First-principles data

DFT-r2SCAN predicts that tetragonal TiTa₂Al in P4/mmm, #123 (remark: without LO-TO splitting) has a top zone-centre optical mode of 299 cm^-1.

DFT-r2SCAN predicts that cubic WRuSi in F4̄3m, #216 (remark: without LO-TO splitting) has a top zone-centre optical mode of 315 cm^-1.

DFT-r2SCAN predicts that hexagonal VNbC₂ in P6̄m2, #187 (remark: without LO-TO splitting) has a top zone-centre optical mode of 755 cm^-1.

DFT-PBEsol predicts that cubic KSF in Fm3̄m, #225 (remark: without LO-TO splitting) has a top zone-centre optical mode of 723 cm^-1. Experiment gives it a highest zone-centre phonon of 722 cm⁻¹ (cubic, powder, infrared and INS).

DFT-PBEsol predicts that cubic cesium titanium(IV) chloride (Cs₂TiCl₆) in Fm3̄m, #225 (remark: without LO-TO splitting) has a top zone-centre optical mode of 326 cm^-1.

SevenNet-l3i5+D3(BJ) (machine-learned potential) predicts that trigonal HfSiC₂ in P3m1, #156 (remark: without LO-TO splitting) has a top zone-centre optical mode of 859 cm^-1.

PET-OMat-S (machine-learned potential) gives orthorhombic W₂PdB₂ in Immm, #71 (remark: without LO-TO splitting) a top zone-centre optical mode of 797 cm^-1.

DFT-PBEsol predicts that fluorite-type AuGa₂ (+2.4% strain applied along the [001] axis) (remark: without LO-TO splitting) has a top zone-centre optical mode of 153 cm^-1.

DFT-PBEsol gives NbWMo2 in Fm-3m (remark: without LO-TO splitting) a top zone-centre optical mode of 251 cm^-1.

PET-OMAD-S (machine-learned potential) gives cubic calcium difluoride (CaF₂) in Fm3̄m, #225 (remark: without LO-TO splitting) a top zone-centre optical mode of 317 cm^-1. Experiment gives CaF2 (Fm-3m) a highest zone-centre phonon of 323 cm⁻¹ (fluorite, single crystal, 300 K, Raman spectroscopy).

DFT-PBEsol gives rosiaite (lead metaantimonate) (remark: without LO-TO splitting) a top zone-centre optical mode of 640 cm^-1.

PET-OMAD-S (machine-learned potential) gives tetragonal GaAl₂NAs₂ in I4̄m2, #119 (remark: without LO-TO splitting) a top zone-centre optical mode of 459 cm^-1.

DFT-PBEsol gives layered hexagonal MgMoN₂ (pressurized to 16 GPa) (remark: without LO-TO splitting) a top zone-centre optical mode of 832 cm^-1.

rev-vdW-DF2 gives bulk Janus 2H-MoSSe (remark: without LO-TO splitting) a top zone-centre optical mode of 430 cm^-1. Experimentally, MoSSe (P3m1) has a highest zone-centre phonon of 442 cm⁻¹ (film, 1 layer, 10 K, Raman).

PET-OMAD-S (machine-learned potential) predicts that cubic LiPtGa₂ in Fm3̄m, #225 (remark: without LO-TO splitting) has a top zone-centre optical mode of 345 cm^-1.

DFT-r2SCAN gives TaCo2Al in P4/mmm (remark: without LO-TO splitting) a top zone-centre optical mode of 358 cm^-1.

DFT-r2SCAN gives trigonal InAuPdSb in P3m1, #156 (remark: without LO-TO splitting) a top zone-centre optical mode of 177 cm^-1.

DFT-PBEsol gives tetragonal yttrium(III) phosphate (YPO₄) in I4₁/amd, #141 (with the lattice vectors of YVO₄) (remark: without LO-TO splitting) a top zone-centre optical mode of 959 cm^-1. As measured, unstrained YPO4 (I41/amd) has a highest zone-centre phonon of 1056 cm⁻¹ (295 K, micro-Raman).

DFT-r2SCAN predicts that trigonal Ti₃WAl₂C₂ in P3m1, #156 (remark: without LO-TO splitting) has a top zone-centre optical mode of 681 cm^-1.

DFT-PBEsol predicts that wurtzite cadmium monoxide in P6₃mc, #186 (remark: without LO-TO splitting) has a top zone-centre optical mode of 436 cm^-1. In the lab, CdO (rocksalt, Fm-3m) shows a highest zone-centre phonon of 262 cm⁻¹ (infrared measurements).

DFT (LDA) gives trigonal YScN₂ in P3m1, #156 (remark: without LO-TO splitting) a top zone-centre optical mode of 565 cm^-1.

EAM (force field) gives α-Zr in P63/mmc (at 3 GPa) (remark: without LO-TO splitting) a top zone-centre optical mode of 184 cm^-1.

GFN1-xTB (tight binding) gives 3C-carborundum in F4̄3m, #216 (pressurized to 15 GPa) (remark: without LO-TO splitting) a top zone-centre optical mode of 760 cm^-1. Experiment gives SiC (3C (zinc blende), F-43m) at ambient pressure a highest zone-centre phonon of 797.5 cm⁻¹ (292 K, FTIR reflectance).

PET-OMAD-S (machine-learned potential) gives 3R-YCuO₂ (remark: without LO-TO splitting) a top zone-centre optical mode of 669 cm^-1.

DFT-PBEsol predicts that CuNiAl3 in P3m1 (remark: without LO-TO splitting) has a top zone-centre optical mode of 386 cm^-1.

PET-OMat-S (machine-learned potential) gives Heusler LiAg₂Sn (remark: without LO-TO splitting) a top zone-centre optical mode of 256 cm^-1.

DFT (LDA) gives CaCu5-type YCu₅ (remark: without LO-TO splitting) a top zone-centre optical mode of 295 cm^-1.

DFT (LDA) gives rock-salt potassium iodide (remark: without LO-TO splitting) a top zone-centre optical mode of 116 cm^-1. In the lab, KI (Fm-3m) shows a highest zone-centre phonon of 101 cm⁻¹ (film, far-infrared transmission).

RPBE predicts that diamond (carbon) (+0.8% strain applied along the [001] axis) (remark: without LO-TO splitting) has a top zone-centre optical mode of 1273 cm^-1. When unstrained C (diamond, Fd-3m) is measured, the highest zone-centre phonon is 1332 cm⁻¹ (single crystal, Raman).

optB88-vdW gives B2 rhodium aluminide (with the lattice vectors of RhGa) (remark: without LO-TO splitting) a top zone-centre optical mode of 230 cm^-1.

DFT-PBEsol gives MgZn2Se3 in I-4m2 (remark: without LO-TO splitting) a top zone-centre optical mode of 320 cm^-1.

DFT-PBEsol gives RuRhAgAl in F-43m (remark: without LO-TO splitting) a top zone-centre optical mode of 272 cm^-1.